DFT results

hybrid DFT (HSE06) run on Rb₂MgCl₄ (I4/mmm) finished: calculated band gap = 6.36 eV
DFT (PBEsol) run on HfPtGe (Pnma) finished: bulk modulus = 194 GPa
hybrid DFT (HSE06) run on CdSb₂O₆ (P3̄1m) finished: calculated band gap = 3.53 eV; vs expt.: optical gap = 3.48 eV (at an unstated temperature, from a diffuse-reflectance Tauc plot, on a powder)
r2SCAN+U run on BiZn₄Cr₃(P₂O₇)₄ (P1) finished: bulk modulus = 82 GPa
r2SCAN+rVV10 run on KPbP (P6₃mc), (112̄0) facet finished: surface energy = 0.59 J/m2
r2SCAN+rVV10 run on KLiTe₂ (C2) finished: shear modulus = 11 GPa, Young's modulus = 28 GPa
r2SCAN+rVV10 run on Li₆CdCl₈ (Fm3̄m) finished: density = 2.67 g/cm³, energy above competing phases = 11 meV/atom, cohesive energy = 3.41 eV/atom
DFT (r2SCAN) run on Y₂Pd₄Zn₃ (Cmce), (1 0 1) facet finished: surface energy = 1.31 J/m2
the RPA on a reaction (on r2SCAN's orbitals) run on CdO (Fm-3m), reaction: release_O2 finished: energy to give off O2 by the RPA = 5.04 eV per molecule
DFT (r2SCAN) run on La₃Pd₇Ge₄ (Immm) finished: bulk modulus = 100 GPa
DFT (r2SCAN) run on MnPd₄Al₃ (R3̄m), (011̄8) facet finished: work function = 4.72 eV
DFT (r2SCAN) run on Mg₂NCl (R3̄m), (0001) facet finished: semilocal electron affinity = 2.73 eV, semilocal ionisation energy = 5.86 eV
DFT (r2SCAN) run on SrLaMnNbO₆ (Pc), (1 1 1) facet finished: surface energy = 1.17 J/m2
DFT (r2SCAN) run on PdSi₇O₁₆ (C2) (remark: the magnetic order is undecided) finished: largest atomic moment = 0.70 μB, magnetisation = 0.06 T, lead of parallel spins over the best other order = 0.0 meV per magnetic atom
QSGW run on layered LiNbO₂ finished: least direct gap by QSGW = 2.72 eV
DFT (r2SCAN) run on stannite-type Cu₂HgSnTe₄ finished: net moment = 0.00 μB/atom
r2SCAN+rVV10 run on Y₅Sb₄Se (Immm) finished: volume = 28.4 Å³/atom
hybrid DFT (HSE06) run on La₇Ta₈SbO₈N₁₆ (P1) finished: calculated band gap = 2.15 eV
DFT (r2SCAN) run on Ag16Mg7HgO32 (I-4), no spin finished: volume = 11.6 Å³/atom
DFT (r2SCAN) run on CaGa₂S₄ (Imma), (0 0 1) facet finished: ionization energy = 6.67 eV
DFT (PBEsol) run on YSc₂Mg₂ (Cmcm), (0 4 1) facet finished: surface energy = 1.10 J/m2
r2SCAN+rVV10 run on ferroelectric perovskite CdTiO₃ (Pna2₁), (1 0 2) facet finished: surface energy = 1.44 J/m2
the study of adsorption in HSE06+D4 (starting from r2SCAN+rVV10's structures) run on RuMo₂Se₄ (P1̄), (1 0 0) facet finished: adsorption energy of CO by HSE06+D4 = -1.50 eV
r2SCAN+rVV10 run on SrCdGa3 (I-4m2) finished: calculated band gap = 0.00 eV
the study of a defect (r2SCAN, against HSE06's band edges) run on PdSe₂ (C2/c), H at an interstitial site finished: defect's formation energy in mid-gap, under the growth that favours it = 0.93 eV
DFT (r2SCAN) run on LaCoNi₄ (Cmmm) finished: density = 8.42 g/cm³, energy above competing phases = 35 meV/atom, cohesive energy = 4.72 eV/atom, states at Fermi level = 0.75 per eV per atom
r2SCAN+rVV10 run on AgFeMo₂O₈ (C2/c) finished: largest atomic moment = 3.89 μB, magnetisation = 0.00 T, lead of parallel spins over the best other order = -10 meV per magnetic atom
r2SCAN+rVV10 run on Mg₄Sb₂Te (I4̄2d), (0 0 1) facet finished: surface energy = 0.55 J/m2
r2SCAN+U run on MgMo2O4 (Fd-3m), (111) surface (remark: with the H2O split) finished: adsorption energy of H2O on a metal or metalloid ion = -2.42 eV, adsorption energy of CO on a metal or metalloid ion less that of H2O = 1.06 eV
DFT (r2SCAN) run on sulvanite-type Cu3VTe4 (P-43m) finished: shear modulus = 21 GPa, Young's modulus = 52 GPa
r2SCAN+rVV10 run on LaIn₃S₆ (P2₁/m) finished: energy of formation = -1.21 eV/atom
r2SCAN+rVV10 run on Ge₃Sb₂O₉ (P6₃/m) finished: lowest optical vibration at Γ = 66 cm⁻¹, highest vibration at Γ, with the longitudinal shift = 928 cm⁻¹, static permittivity across the layers = 6.87